Simulation summary

formula; symmetry; case; theory; remark; result; measured
LiSiBO4; R3, no. 146; -; r2SCAN; -; "electronic contribution to the dielectric constant 2.64; lowest zone-centre optical mode frequency 142 cm-1; highest zone-centre vibrational frequency including the LO shift 1196 cm-1"; -
Si: the Si(001) surface with 1 B and 1 C added, structure 9dd820; -; -; our DFT code (PBEsol); -; energy relative to the initial configuration -0.15 eV; -
Re2Pd2Ag; P-3m1, no. 164; face: (0 0 1); r2SCAN; -; "area-averaged γ of the equilibrium crystal shape (ECS) 1.67 J/m^2; Wulff area ratio A_{hkl}/A_total for the dominant form 42 %; flatness of the Wulff polyhedron 1.61; crystal elongation from the Wulff construction 1; formation energy of a 5-nanometer particle 0.204 eV/atom; proportion of the equilibrium crystal habit covered by {0001} faces 42 %"; -
stannous tungstate; P213, no. 198; start: r²SCAN; G₀W₀@r2SCAN; -; "minimum direct G0W0 band gap (r2SCAN starting point) 5.73 eV; minimum direct gap minus fundamental gap from G0W0 on top of r2SCAN 0.01 eV"; band gap 2.6 eV (β, cubic)
AgCuI2; P-4m2; -; HSE06; -; calculated E_gap 2.40 eV; -
Cs2PO3; C2/m, no. 12; -; r2SCAN; -; magnetization M 0.00 μ_B/atom; -
CrVO5; Pmn21, no. 31; -; r2SCAN+U; -; ρ_calc 3.34 g/cc; -
demicheleite-(I) (BiSI); Pnma; -; r2SCAN+rVV10; -; calculated E_gap 2.07 eV; band gap 1.63 eV (band-edge photoluminescence peak at room temperature)
TiCuSn; P63mc; (11-20) surface; RPBE; -; "RPBE energy barrier for dissociative chemisorption of NH3(g) 0.10 eV; activation barrier E_a for NH3(ads) dissociation calculated with the RPBE functional 0.78 eV; NH3 dissociation TS energy (RPBE) 0.10 eV; RPBE molecular adsorption energy of NH3 -0.68 eV; dissociative chemisorption energy of NH3 with fragments on neighbouring sites at the RPBE level -1.65 eV"; -
praseodymium orthogallate; R-3c, no. 167; -; PBEsol; -; ρ_calc 7.44 g/cc; PrGaO3 (perovskite, Pnma): density 7.399 g/cm³ (from unit-cell volume)
SnS, doped with 10^16.3 cm⁻³ K, grown at 300 °C with anion share 1; -; -; VASP (PBEsol with hybrid band edges); an upper limit; common logarithm of the compensating charge per cubic centimetre 12; -
BaHfN2; P4/nmm, no. 129; (001)-oriented surface; r2SCAN+rVV10; -; surface energy per unit area 0.73 J/m^2; -